Computed values

When Cs1 K1 Li1 Sb1 (P21/m, monoclinic) (lattice fixed to that of CsRbLiSb) is calculated with GGA-PBEsol, the mean electron mass is 0.17 electron masses.
When Ge1 Pb1 Pt5 (P4/mmm, tetragonal) is calculated with r2SCAN-L, the energy of formation is -0.2 eV per atom.
We ran r²SCAN on C1 Na1 O5 Pu1 (P63/mmc, hexagonal) (remark: doubtful) and found that its mean electron mass is 4.87 electron masses.
When Al4 Cu1 Ni1 (C2/m, monoclinic) is calculated with HSE, the volume is 14 Å³ per atom.
When C2 In2 Ta1 Zr3 (P3m1, trigonal) is calculated with vdW-DF3-opt1, the volume is 17 Å³ per atom.
When Co4 Fe3 Si1 (I41/amd, tetragonal) is calculated with GGA-PBEsol, the density of states within about 0.4 eV of the Fermi level is 0.877 states/eV per atom, the spin polarisation near the Fermi level is -53.30 %, the largest spin moment on one atom is 2.715 μB and the energy relative to the P4/mmm order is 0.107 meV/atom.
We ran PET-OMat-S (machine-learned potential) on La1 O3 V1 (Imma, orthorhombic) and found that its volume is 13 Å³ per atom. Measurements on La1 O3 V1 (Pnma) find a volume of 12.08 Å³/atom (diffraction).
When Ir2 Rh2 Sc3 Zr1 (P4mm, tetragonal) is calculated with GGA-PBEsol, the volume is 17 Å³ per atom.